Computed values

DFT (LDA) predicts that Sn2GeSi5 in Pm (remark: without LO-TO splitting) has a highest phonon wavenumber at q = 0 (without LO–TO splitting) of 442 cm^-1.
CHGNet 0.3.0 (machine-learned potential) gives cubic TiGe (titanium germanide) in F-43m (remark: without LO-TO splitting) a highest phonon wavenumber at q = 0 (without LO–TO splitting) of 258 cm^-1.
DFT (LDA) predicts that rutile TiO2 in P42/mnm (-1.5% biaxial strain in the (110) plane) (remark: without LO-TO splitting) has a highest phonon wavenumber at q = 0 (without LO–TO splitting) of 848 cm^-1. In experiments on unstrained TiO2 (rutile, P42/mnm), the highest zone-centre phonon is 826 cm⁻¹ (single crystal, B2g mode).
EAM (force field) gives orthorhombic intermetallic MgPb in Pmma (+1.5% biaxial strain in the (001) plane) (remark: doubtful: it relaxed to a cell whose proportions differ from the given one's by over 8%; without LO-TO splitting) a highest phonon wavenumber at q = 0 (without LO–TO splitting) of 185 cm^-1.
SevenNet-0 (machine-learned potential) gives LiHTaNbO6 in R3 (remark: without LO-TO splitting) a highest phonon wavenumber at q = 0 (without LO–TO splitting) of 1286 cm^-1.
DFT (PBEsol) predicts that rhombohedral TlBiSe2 (thallium bismuth selenide) in R-3m (on the lattice of TlBiS2) (remark: without LO-TO splitting) has a highest phonon wavenumber at q = 0 (without LO–TO splitting) of 156 cm^-1.
SevenNet-0+D3(BJ) (machine-learned potential) gives Hf2ZrS6 in R-3 (+2% biaxial strain in the (0001) plane) (remark: without LO-TO splitting) a highest phonon wavenumber at q = 0 (without LO–TO splitting) of 332 cm^-1.
PET-OMat-S (machine-learned potential) predicts that tetragonal intermetallic TaWCo6 in P4/mmm (remark: without LO-TO splitting) has a highest phonon wavenumber at q = 0 (without LO–TO splitting) of 255 cm^-1.
PET-OMAD-S (machine-learned potential) gives hexagonal intermetallic CaHg5 in P6/mmm (remark: without LO-TO splitting) a highest phonon wavenumber at q = 0 (without LO–TO splitting) of 157 cm^-1.
DFT (PBE) gives FeB-type ZrSi (remark: without LO-TO splitting) a highest phonon wavenumber at q = 0 (without LO–TO splitting) of 388 cm^-1.
PBE+D3(BJ) predicts that SrHgPBr in Pmm2 (-1% uniaxial strain along [010]) (remark: without LO-TO splitting) has a highest phonon wavenumber at q = 0 (without LO–TO splitting) of 327 cm^-1.
WC predicts that hexagonal ScZn3C2 (scandium zinc carbide) in P6/mmm (remark: without LO-TO splitting) has a highest phonon wavenumber at q = 0 (without LO–TO splitting) of 475 cm^-1.
PET-OMAD-S (machine-learned potential) gives rhombohedral In4AlAs2Sb3 in R3m (remark: without LO-TO splitting) a highest phonon wavenumber at q = 0 (without LO–TO splitting) of 311 cm^-1.
PET-OMat-S (machine-learned potential) gives tetragonal intermetallic Fe2RhNi in P4/mmm (remark: without LO-TO splitting) a highest phonon wavenumber at q = 0 (without LO–TO splitting) of 242 cm^-1.
PET-OMat-S (machine-learned potential) predicts that monoclinic Co3Ni3Sn4S4 (cobalt nickel tin sulfide) in Cm (remark: without LO-TO splitting) has a highest phonon wavenumber at q = 0 (without LO–TO splitting) of 404 cm^-1.
DFT (PBEsol) gives anduoite (RuAs2) (+0.8% biaxial strain in the (001) plane) (remark: without LO-TO splitting) a highest phonon wavenumber at q = 0 (without LO–TO splitting) of 298 cm^-1.
PBE+D3 predicts that tetragonal ordered AlP0.5Sb0.5 in P-4m2 (+2.4% uniaxial strain along [100], other dimensions held) (remark: without LO-TO splitting) has a highest phonon wavenumber at q = 0 (without LO–TO splitting) of 373 cm^-1.
PET-OMAD-S (machine-learned potential) predicts that cubic SrFCl in F-43m (remark: without LO-TO splitting) has a highest phonon wavenumber at q = 0 (without LO–TO splitting) of 229 cm^-1.
MACE-MPA-0 (machine-learned potential) predicts that trigonal Sr3Hf2SnO9 (strontium hafnium tin oxide) in P-3m1 (remark: without LO-TO splitting) has a highest phonon wavenumber at q = 0 (without LO–TO splitting) of 797 cm^-1.
MACE-MPA-0 (machine-learned potential) gives monoclinic Mg6CdZnSe8 (magnesium cadmium zinc selenide) in C2/m (remark: without LO-TO splitting) a highest phonon wavenumber at q = 0 (without LO–TO splitting) of 284 cm^-1.
DFT (PBEsol) gives NbP in I41md (-0.8% biaxial strain in the (001) plane) (remark: without LO-TO splitting) a highest phonon wavenumber at q = 0 (without LO–TO splitting) of 392 cm^-1. As measured, unstrained NbP (non-centrosymmetric body-centred tetragonal (NbAs type), I41md) has a highest zone-centre phonon of 389.2 cm⁻¹ (single crystal, 300 K, polarized micro-Raman).
DFT (PBE) gives a free-standing 2D crystal of BiSbI6 (remark: without LO-TO splitting) a highest phonon wavenumber at q = 0 (without LO–TO splitting) of 158 cm^-1.
DFT (PBE) gives cubic intermetallic MoAl2 in Fm-3m (remark: without LO-TO splitting) a highest phonon wavenumber at q = 0 (without LO–TO splitting) of 271 cm^-1.
DFT (LDA) predicts that trigonal ordered Cd0.5Zn0.5O in P3m1 (-2.25% biaxial strain in the (0001) plane) (remark: without LO-TO splitting) has a highest phonon wavenumber at q = 0 (without LO–TO splitting) of 583 cm^-1.